Calculated properties

r²SCAN predicts that NbWPtCu (space group Pmm2) (at 16 GPa) has a mean atomic volume of 14 Å^3/atom.
PET-MAD-S 1.6 (machine-learned potential) predicts that MgHg2STe2 (space group P3m1, #156) has a mean atomic volume of 31 Å^3/atom.
EAM (force field) predicts that NiCuAl (space group Imma, #74) (at p = 4.5 GPa) has a mean atomic volume of 13 Å^3/atom.
PET-OMat-S (machine-learned potential) gives AgCu2GaTe4 (space group Pmm2, #25) a mean atomic volume of 28 Å^3/atom.
r²SCAN gives TaIr3O8 (space group R-3, #148) a mean atomic volume of 10 Å^3/atom.
Measurements on C6H11I3N2O (P21/c) find a volume of 13.64 Å³/atom (150 K, diffraction). DFT-LDA gives C6H11I3N2O (space group P21/c) a mean atomic volume of 13 Å^3/atom.
GGA-PBEsol gives RbCuGaF6 (space group P312, #149) a mean atomic volume of 16 Å^3/atom.
GGA-PBEsol predicts that Rh3PtCu3 (space group R3m, #160) has a mean atomic volume of 13 Å^3/atom.
GFN1-xTB (tight binding) predicts that In4NAs3 (space group P3m1, #156) (uniaxial strain ε = +3% along [0001]) has a mean atomic volume of 25 Å^3/atom.
GGA-PBEsol predicts that MgCdPt3Si (space group R3m, #160) has a mean atomic volume of 16 Å^3/atom.
r²SCAN+D3(BJ) predicts that C22I14 (space group C2/m, #12) has a mean atomic volume of 24 Å^3/atom.
GGA-PBEsol gives Zr2Cr2CN3 (space group Imm2, #44) (moments aligned ferromagnetically) a mean atomic volume of 10 Å^3/atom.
MACE-MPA-0 (machine-learned potential) gives Bi2PbO5 (space group Cmc2_1, #36) a mean atomic volume of 17 Å^3/atom.
PET-MAD-S 1.6 (machine-learned potential) gives BaSr2RhO5 (space group Immm) a mean atomic volume of 15 Å^3/atom.
GGA-PBEsol gives LiMgFeO3 (space group Imm2, #44) (remark: doubtful: it relaxed to a cell whose proportions differ from the given one's by over 8%) a mean atomic volume of 9 Å^3/atom.
r²SCAN+rVV10+SOC predicts that Sn6H18F2N2Pd (space group C2/m, #12) has a mean atomic volume of 15 Å^3/atom.
When unstrained HgI (I4/mmm) is measured, the volume is 35.39 Å³/atom (diffraction). vdW-DF-cx predicts that HgI (mercurous iodide) (space group I4/mmm, #139) (-3% (001) biaxial strain) (remark: doubtful: it relaxed to a cell whose proportions differ from the given one's by over 8%) has a mean atomic volume of 32 Å^3/atom.
optPBE-vdW predicts that ZnOsPd6 (space group P4/mmm, #123) has a mean atomic volume of 15 Å^3/atom.
When CH8AsN3O4 (P21/c) at ambient pressure is measured, the volume is 9.58 Å³/atom (295 K, diffraction). rVV10 gives CH8AsN3O4 (space group P2_1/c, #14) (at p = 2 GPa) a mean atomic volume of 9 Å^3/atom.
r²SCAN gives Na5CuN2 (space group I4/mmm, #139) (at p = 4 GPa) a mean atomic volume of 21 Å^3/atom.
In the lab, La2O3 (Ia-3) shows a volume of 18.62 Å³/atom (diffraction). GGA-PBEsol gives La2O3 (lanthanum oxide) (space group Pnma, #62) a mean atomic volume of 15 Å^3/atom.
In experiments on La2Zr2O7 (Fd-3m), the volume is 14.35 Å³/atom (diffraction). CHGNet 0.3.0 (machine-learned potential) predicts that La2Zr2O7 (space group Fd-3m) has a mean atomic volume of 15 Å^3/atom.
GGA-PBEsol gives AuSn2Sb3 (space group Cm, #8) (Imm2-ordered) a mean atomic volume of 33 Å^3/atom.
r²SCAN gives BaAgCrTe3 (space group P2_1/m, #11) (moments aligned ferromagnetically) a mean atomic volume of 30 Å^3/atom.
DFT-LDA predicts that Ta2Co2Al (space group P4/mbm) has a mean atomic volume of 14 Å^3/atom.
r²SCAN predicts that SrPtPb (space group P213) (-1.5% biaxial strain in the (001) plane) has a mean atomic volume of 30 Å^3/atom.
PET-OMAD-S (machine-learned potential) gives ordered InP0.25Sb0.75 (space group I-42m, #121) a mean atomic volume of 32 Å^3/atom.
TM predicts that CrPt4Au3 (space group I4/mmm) has a mean atomic volume of 16 Å^3/atom.
r²SCAN predicts that Cd3SSe2 (space group P3m1, #156) has a mean atomic volume of 28 Å^3/atom.
r²SCAN predicts that SiTe2 (silicon ditelluride) (space group Pa-3, #205) has a mean atomic volume of 26 Å^3/atom.
SevenNet-l3i5 (machine-learned potential) predicts that chalcopyrite cadmium silicon arsenide has a mean atomic volume of 25 Å^3/atom.
r²SCAN predicts that GeSb2S2Te2 (space group Pmm2) has a mean atomic volume of 30 Å^3/atom.